First-principles data

In the lab, FeSe2 (Pnnm) shows a formation enthalpy of -108.7 kJ/mol (powder, 298.15 K, assessed thermochemical data). When marcasite-type FeSe2 (Pnnm) is calculated with r2SCAN+rVV10, the formation energy is -0.34 eV/atom.

We ran r2SCAN+rVV10 on the (100) facet of O8Sn6Ti (I-4) and found that its surface energy is 0.51 J/m2.

We ran r2SCAN+rVV10 on BBe4CuTe6 (C222) (remark: with spin-orbit coupling) and found that its energy above competing phases is 72 meV/atom.

We ran r2SCAN+D4 on B3C26N3 (R3m) and found that its bulk modulus is 156 GPa.

We ran r2SCAN meta-GGA on Pd3Sc (P63/mmc) and found that its shear modulus is 52 GPa and its Young's modulus is 142 GPa.

We ran r2SCAN meta-GGA on BaNb2O6 (P-3c1) and found that its electron self-trapping energy is 0.91 eV, its depth of the self-trapped electron's level is 2.26 eV and its depth of the level of an electron self-trapped on Nb is 2.26 eV.

When GeIrO4 (Pmma) is calculated with r2SCAN meta-GGA, the net magnetic moment is 0.00 μB/atom.

We ran r2SCAN meta-GGA on AsPd8S7 (P1) and found that its density is 6.78 g/cm³, its energy above competing phases is 57 meV/atom, its cohesive energy is 3.92 eV/atom and its states at Fermi level is 0.30 per eV per atom.

We ran r2SCAN meta-GGA on BiGa3Ir4Sr (P4/nmm) and found that its volume is 17.8 Å³/atom.

We ran r2SCAN+rVV10 on Br2SiSr8Te5 (I4/mmm) and found that its volume is 35.6 Å³/atom.

When the (10-10) facet of IrPt3Sn4 (P-3m1) is calculated with r2SCAN meta-GGA, the surface energy is 1.10 J/m2.

When the (11-24) facet of IrLiNi16O18 (P312) (on: cation) is calculated with r2SCAN+U, the adsorption energy of CO on a metal or metalloid ion is -3.34 eV.

We ran r2SCAN meta-GGA on Bi4Nb10O36TcTe (P1) and found that its shear modulus is 68 GPa and its Young's modulus is 159 GPa.

When CaO12Sn3Ti4 (Pmmn) is calculated with r2SCAN meta-GGA, the density is 4.76 g/cm³, the energy above competing phases is 78 meV/atom and the cohesive energy is 5.94 eV/atom.

We ran r2SCAN+U on Ni16O32PoSi7 (Cm) (remark: the magnetic order is undecided) and found that its net magnetic moment is 0.00 μB/atom.

When the (001) surface of Sc2CoNi2Si (Cmcm) is calculated with RPBE, the adsorption energy of N by RPBE is -1.08 eV.

We ran r2SCAN meta-GGA on BaIrSi (Cmce) and found that its bulk modulus is 78 GPa.

When AsBeNa (P63/mmc) is calculated with r2SCAN+rVV10, the bulk modulus is 49 GPa.

When the (10-11) facet of Co3Mg2Ni9P7 (P-6) is calculated with RPBE, the adsorption energy of C by RPBE is 2.65 eV.

When Li3Mn3O8 (R-3m) is calculated with r2SCAN, harmonic, the lowest optical phonon at Γ (negative if imaginary) by r2SCAN is 128 cm⁻¹, the highest phonon at Γ without the LO shift by r2SCAN is 667 cm⁻¹, the lowest phonon among the waves that double the cell (negative if imaginary) by r2SCAN is 70 cm⁻¹, the most imaginary phonon (negative, or 0 if there is none) by r2SCAN is 0 cm⁻¹, the top of the phonon spectrum by r2SCAN is 687 cm⁻¹ and the mean phonon frequency by r2SCAN is 407 cm⁻¹.

We ran r2SCAN+rVV10 on AgHIF (Cmc21) and found that its net magnetic moment is 0.00 μB/atom.

We ran r2SCAN meta-GGA on the (10-10) surface of SrPd5 (P6/mmm) and found that its surface energy is 1.36 J/m2.

We ran DD-r2SCANH with spin-orbit coupling on AlGeTe (P-3m1) and found that its calculated band gap is 1.37 eV.

When AlIn2Mg3P3Se3 (Pmn21) is calculated with r2SCAN+rVV10, the electron mass in the lightest direction is 0.18 mₑ, the electron mass in the heaviest direction is 0.21 mₑ, the electrons' distance to the next band at their edge is 0.26 eV, the electrons' least distance to the next band, among the states near their edge is 0.19 eV, the distance from the electrons' edge to the other spin's is 0.00 eV and the hole mass in the lightest direction is 0.20 mₑ.

We ran r2SCAN meta-GGA on Al9Co10Mn (P1) and found that its bulk modulus is 167 GPa.

When AlI3Mn (R-3) is calculated with r2SCAN+U+rVV10, the net magnetic moment is 0.00 μB/atom.

We ran r2SCAN meta-GGA on F5LiTl4 (I4/m) and found that its hole self-trapping energy is 0.58 eV, its depth of the self-trapped hole's level is 2.02 eV and its hole hopping barrier is 0.36 eV.

When Ca3Sn2As2Se2 (P-3m1) is calculated with r2SCAN meta-GGA, the net magnetic moment is 0.00 μB/atom.

We ran r2SCAN meta-GGA on a neutral N vacancy in chalcopyrite BeSiN2 (I-42d) (N-rich) and found that its formation energy is 6.28 eV.

When the (001) facet of CoGe6Sc2 (Cmce) is calculated with RPBE, the adsorption energy of C by RPBE is 3.98 eV, the adsorption energy of CH3 by RPBE is 0.57 eV and the adsorption energy of C less that of CH3 by RPBE is 3.41 eV.

When F9LiSn2 (P-3c1) is calculated with r2SCAN meta-GGA, the net magnetic moment is 0.00 μB/atom.

We ran r2SCAN+rVV10, against HSE06's band edges on H_i in Mg4Se3Te (R-3m) and found that its formation energy of interstitial H⁺ at the valence-band top is 1.35 eV.